Calculated properties

Calculations on tetragonal barium molybdate with PET-MAD (a learned potential that was trained on r2SCAN), at its own relaxed structure and not DFT's yield an atomic volume of 16.8 Å³/atom. In the lab, BaMoO4 (I41/a) shows a volume of 16.67 Å³/atom (298 K, diffraction).

Calculations on Ag₈Se₆Sn (space group Pmn2₁) with r2SCAN meta-GGA (remark: it relaxed far from the starting structure) yield an atomic volume of 23.2 Å³/atom. In experiments on it, the volume is 22.80 Å³/atom (diffraction).

With vdW-DF3-opt2, we obtain for body-centered cubic sodium an atomic volume of 35.8 Å³/atom. In experiments on Na (Im-3m), the volume is 37.98 Å³/atom (78 K, diffraction).

With optB88-vdW, we obtain for samarium aluminate perovskite an atomic volume of 10.6 Å³/atom. When it is measured, the volume is 10.46 Å³/atom (diffraction).

With DFT-LDA, we obtain for CdP4 (space group P21/c) an atomic volume of 19.5 Å³/atom. Experiment gives it a volume of 20.67 Å³/atom (diffraction).

Calculations on CdCeCsSe₃ (space group Cmcm) with optB88-vdW yield an atomic volume of 33.1 Å³/atom. Measurements on CdCeCsSe3 (Cmcm) find a volume of 32.91 Å³/atom (153 K, diffraction).

With r2SCAN+D3, we obtain for orthorhombic zinc germanium nitride (space group Pna2₁) an atomic volume of 11.2 Å³/atom. Measurements on ZnGeN2 (Pna21) find a volume of 11.40 Å³/atom (diffraction).

With AM05, we obtain for Tl₂Te₃ (dithallium tritelluride) (space group Cc) an atomic volume of 34.5 Å³/atom. Experimentally, it has a volume of 32.91 Å³/atom (diffraction).

With r2SCAN meta-GGA, we obtain for chalcopyrite silver aluminum selenide an atomic volume of 24.6 Å³/atom. In experiments on it, the volume is 23.83 Å³/atom (diffraction).

Calculations on K2CuNbS4 (space group Fddd) with LAK yield an atomic volume of 26.7 Å³/atom. In experiments on it, the volume is 26.50 Å³/atom (diffraction).

Calculations on antifluorite sodium sulfide with r2SCAN-L yield an atomic volume of 22.5 Å³/atom. In experiments on it, the volume is 23.39 Å³/atom (diffraction).

With MS2, we obtain for chalcopyrite CuSe₂Tl an atomic volume of 25.4 Å³/atom. Experiment gives it a volume of 24.81 Å³/atom (diffraction).

With DFT (PBE), we obtain for GaY (space group Cmcm) an atomic volume of 24.1 Å³/atom. Experimentally, GaY (Cmcm) has a volume of 23.79 Å³/atom (diffraction).

With BLYP, we obtain for spessartine garnet Al₂Mn₃O₁₂Si₃ an atomic volume of 10.3 Å³/atom. Measurements on it find a volume of 9.83 Å³/atom (293 K, diffraction).

With vdW-DF3-opt2, we obtain for zinc-blende BeSe (space group F-43m) an atomic volume of 17.1 Å³/atom.

Calculations on Fe₂B₂O₅ (iron pyroborate) (space group P1̄) with r2SCAN+U yield an atomic volume of 10.1 Å³/atom.